First-principles data

r2SCAN run on TiRhAs (#216), uniaxial strain ε = -1% along [111] finished: volume = 16.7 Å³ per atom [lab value: unstrained TiRhAs (Pnma): volume = 14.88 Å³/atom (diffraction)]
LDA run on Ga2AlPAs2 (Cm) finished: volume = 21.6 Å³ per atom
B3LYP run on CdTiSeO6 (#149) finished: volume = 11.9 Å³ per atom
SCAN run on Al3BP4 (#25) finished: volume = 18.0 Å³ per atom
HSE06 run on Ba9Te2Se (#12) finished: volume = 57.4 Å³ per atom
GFN1-xTB (tight binding) run on wurtzite boron phosphide (#186), -2% (0001) biaxial strain finished: volume = 11.6 Å³ per atom [lab value: unstrained BP (F-43m): volume = 11.68 Å³/atom (diffraction)]
HSE06 run on YInSc2Te2 (#99), +0.8% (001) biaxial strain finished: volume = 26.7 Å³ per atom
r2SCAN run on HfPdCuSn (#216) finished: volume = 17.0 Å³ per atom
PET-OMAD-S (machine-learned potential) run on Sn6Se5Te (C2/m) finished: volume = 27.1 Å³ per atom
optPBE-vdW run on SrAu2Si2 (#139) finished: volume = 20.6 Å³ per atom [lab value: volume = 19.36 Å³/atom (diffraction)]
SevenNet-l3i5 (machine-learned potential) run on Ca2La4Sn2AsN (#139) finished: volume = 30.0 Å³ per atom
PET-MAD-S 1.6+D3(BJ) (machine-learned potential) run on Na4Be4As3P (#44) finished: volume = 17.7 Å³ per atom
B3PW91 run on stannite copper zinc germanium selenide (#121) finished: volume = 22.2 Å³ per atom [lab value: volume = 21.73 Å³/atom (diffraction)]
HSE06 run on MgVO3 (Cmcm), -3% uniaxial strain along [001] finished: volume = 13.6 Å³ per atom [lab value: unstrained MgVO3 (Cmmm): volume = 13.88 Å³/atom (diffraction)]
HSE06 run on Cs2IrClBr5 (I4mm) finished: volume = 35.9 Å³ per atom
LDA run on lead diselenide (PbSe2) (#140), pressure: 1.5 GPa finished: volume = 24.9 Å³ per atom
MACE-MPA-0 (machine-learned potential) run on cubic magnesium peroxide, -0.5% (001) biaxial strain finished: volume = 9.8 Å³ per atom
PBEsol run on Zn5SeTe4 (I-4) finished: volume = 26.7 Å³ per atom
r2SCAN run on HfAuAl (#187) finished: volume = 17.9 Å³ per atom
PET-OMat-S (machine-learned potential) run on ThSi2-type yttrium disilicide (#141), +1% (001) biaxial strain finished: volume = 19.4 Å³ per atom [lab value: unstrained YSi2 (P6/mmm): volume = 17.71 Å³/atom (diffraction)]
r2SCAN run on Cs4Au2HCl (#10) finished: volume = 43.3 Å³ per atom
PBEsol run on Sc3Si5 (P-62m) finished: volume = 16.3 Å³ per atom
PBEsol run on Zr4GeC2As (P-6m2) finished: volume = 16.1 Å³ per atom
EAM (force field) run on Pt3Au2 (#164) finished: volume = 16.7 Å³ per atom